DFT results

formula & space group & case & method & remark & result & experimental value \\
\hline
Hf3Ta2VN6 & P3m1 & - & SevenNet-l3i5 (machine-learned potential) & - & bulk modulus 286 GPa & - \\
layered perovskite Sr2RuO4 & I4/mmm & at 15 GPa & DFT-PBEsol & - & volume 12.3 Å³ per atom & Sr2RuO4 (I4/mmm) at ambient pressure: volume = 13.56 Å³/atom (diffraction) \\
Pd2CoSn4 & C2/m, no. 12 & (001) in-plane biaxial strain of +3%, no out-of-plane cell relaxation & DFT-PBEsol & - & density of states within about 0.2 eV of the Fermi level 0.497 states/eV per atom; energy relative to the unstrained cell 22.18 meV/atom; mean in-plane stress, positive in tension 5.596 GPa & - \\
ZrCd2Sb & I-4m2, no. 119 & - & hybrid DFT (HSE06) & - & volume 21.9 Å³ per atom & - \\
RuPdSi & P4/nmm, no. 129 & - & MS-PBEl & doubtful: it relaxed to a cell whose proportions differ from the given one's by over 8% & density of states within about 0.2 eV of the Fermi level 1.025 states/eV per atom & - \\
Cs2PbF2Br4 & I4/mmm, no. 139 & - & DFT (r2SCAN) & - & computed band gap 1.31 eV & - \\
ZnSnO3 & P4/mbm & - & DFT-PBEsol & doubtful & mean electronic relative permittivity 5.949; long-wavelength refractive index (mean over directions) 2.439 & - \\
W2Ru5Ni & Amm2, no. 38 & - & DFT-PBEsol & - & density of states within about 0.2 eV of the Fermi level 0.680 states/eV per atom; shear modulus (Hill average) 174.4 GPa; Young's modulus (Hill average) 444.8 GPa; Poisson's ratio (Hill average) 0.276; longitudinal speed of sound in a polycrystal 6.271 km/s; transverse speed of sound in a polycrystal 3.491 km/s & - \\